Simulation summary

barium metastannate (BaSnO3) (R-3) was studied in rigid-ion Morse (force field), where its volume equals 16 Å³/atom. When BaSnO3 (Pm-3m) is measured, the volume is 13.87 Å³/atom (diffraction).

Within r2SCAN+rVV10, IrSF (P3m1) is found to have a volume of 15 Å³/atom.

cubic double perovskite Ba2CdOsO6 was studied in DFT-PBEsol, where its volume equals 14 Å³/atom.

Within PET-OMAD-S (machine-learned potential), Pb3SnMgTe5 (lead tin magnesium telluride) (R3m) (-2% uniaxial strain along [11-20]) is found to have a volume of 31 Å³/atom.